Q: What does GGA-PBEsol give for Sr4BrCl7 [Pm]?
A: The formation energy is -2.52 eV atom⁻¹.

Task: estimate the r²SCAN result for As1 Nb2 P1 [#7].
Answer: formation energy -0.94 eV atom⁻¹

Task: estimate the GGA-PBEsol result for Al3As2Sb [P3m1].
Answer: formation energy -0.29 eV atom⁻¹

Task: estimate the TM result for Mg1 Pb2 S1 Se2 [#164].
Answer: theoretical direct gap E_g,dir 0.713 eV

Task: estimate the HSE result for Na2LiFe3O6 [C2/m].
Answer: formation energy -1.78 eV atom⁻¹

Q: What does r²SCAN give for the scandium aluminum nitride ScAlN2 [#141] (at 4 GPa)?
A: The lowest Γ-point phonon frequency excluding acoustic modes (imaginary reported as negative) is 131.4 cm⁻¹.

Q: What does HSE give for As3 B3 Bi1 Ga1 [#156]?
A: The theoretical direct gap E_g,dir is 0.694 eV, the m_h* (harmonic average over directions) is 0.214 m0, the Hill-averaged shear modulus G_H is 83.14 GPa, the Hill-averaged Young's modulus is 196.0 GPa, the C11 is 217.1 GPa and the C12 is 44.57 GPa.

Q: What does HSE give for the nickel tin lead oxide Ni2SnPbO6 [#146] (remark: doubtful: the cell and its end members may not have kept one structure)?
A: The mixing energy relative to NiSnO3 and NiPbO3 in the R-3 structure is -65.11 meV per atom.

Task: estimate the evGW@r2SCAN result for the scandium sodium telluride ScNaTe2 [#113].
Answer: theoretical energy band gap 2.23 eV
As measured, ScNaTe2 (R-3m) has a band gap of 1.2 eV (powder, optical absorption).

Task: estimate the r2SCAN50+SOC result for the hafnium platinum sulfide Hf2PtS6 [#164] (uniaxial [11-20] strain of +2%).
Answer: theoretical direct gap E_g,dir 4.516 eV

Q: What does r²SCAN give for Cd3SnS2Se2 [Cmmm]?
A: The mean atomic volume is 22.7 Å3/atom.

Task: estimate the LAK result for Ba2LuFeO6 [Fm-3m] (remark: not the ground state).
Answer: conduction-band effective mass 0.42 m0

Q: What does HSE give for intermetallic TaNb2W2Ti [#65]?
A: The average DOS within approximately ±0.2 eV of the Fermi level is 0.831 states/eV per atom.

Task: estimate the MACE-MPA-0 (machine-learned potential) result for the calcium yttrium selenide CaYSe2 [#123].
Answer: Hill-averaged shear modulus G_H 38.85 GPa, Hill-averaged Young's modulus 96.39 GPa, C11 109.1 GPa, C12 57.01 GPa, C13 20.40 GPa and C33 143.2 GPa

Task: estimate the HSE result for intermetallic TiV2Ga3 [#65].
Answer: mean atomic volume 14.3 Å3/atom

Task: estimate the rVV10 result for intermetallic Y2IrNi3 [#166].
Answer: mean atomic volume 16.4 Å3/atom